formula & space group & case & expt. & method & modulus of rigidity (G) [GPa] & Young's modulus (Y) [GPa] \\
\hline
hexagonal Ge2Zr & P6222 & - & - & r2SCAN & 90 & 216 \\
monoclinic BaCu2O4 & P2/m & - & - & r2SCAN & 26 & 69 \\
rhombohedral PtRu3 & R-3m & spin-restricted & - & r2SCAN & 144 & 374 \\
tetragonal Cd9Se2Te7 & P-4m2 & - & - & r²SCAN+rVV10 & 13 & 36 \\
tetragonal AlCo4Mn2Sb & I41/amd & - & - & r2SCAN & 108 & 272 \\
triclinic Mg5N7W2 & P-1 & - & - & r2SCAN & 142 & 335 \\
rhombohedral ordered Ga0.5Al0.5BO3 & R-3 & - & - & r²SCAN+rVV10 & 137 & 341 \\
triclinic Ca2Cl4ILi & P-1 & - & - & r²SCAN+rVV10 & 6 & 17 \\
orthorhombic CuEr2KS4 & Cmcm & - & - & r2SCAN & 37 & 92 \\
monoclinic CsS2Se3Ta2TeW & Cm & - & - & r2SCAN & 20 & 50 \\
monoclinic La2LiO16Sr6V3 & Cm & - & - & r²SCAN+U & 72 & 181 \\
Ag12Ti5SnS18 & P3 & - & - & r²SCAN+rVV10 & 20 & 55 \\
CrB2 & Pbam & - & CrB2 (P6/mmm): shear modulus 175 GPa (single crystal, 300 K, rectangular parallelepiped resonance), Young's modulus 540 GPa & r2SCAN & 136 & 329 \\
tetragonal Co3GeRh4 & I4/mmm & - & - & r2SCAN & 66 & 181 \\
orthorhombic LiMg2S8TlZn4 & Pmn21 & - & - & r²SCAN+rVV10 & 24 & 64 \\
monoclinic Ga4TaZr & C2/m & - & - & r2SCAN & 71 & 179 \\
tetragonal ordered W0.5Mo0.5B & I41md & - & - & r2SCAN & 219 & 543 \\
orthorhombic MnO4Ti & P21212 & - & - & r²SCAN+U & 121 & 309 \\
orthorhombic ordered MgTe0.25Se0.75 & Pmn21 & - & - & r²SCAN+rVV10 & 16 & 43 \\
tetragonal CoRh2Sb & I4/mmm & - & - & r2SCAN & 84 & 221 \\
tetragonal GeW3 & P4/mmm & - & - & r2SCAN & 159 & 397 \\
CsBe11Hf12VTe12 & Cm & - & - & r²SCAN+rVV10 & 21 & 50 \\
orthorhombic SiTcW8 & Pmma & - & - & r2SCAN & 161 & 411 \\
orthorhombic HfMoSi & Pnma & - & - & r2SCAN & 113 & 286 \\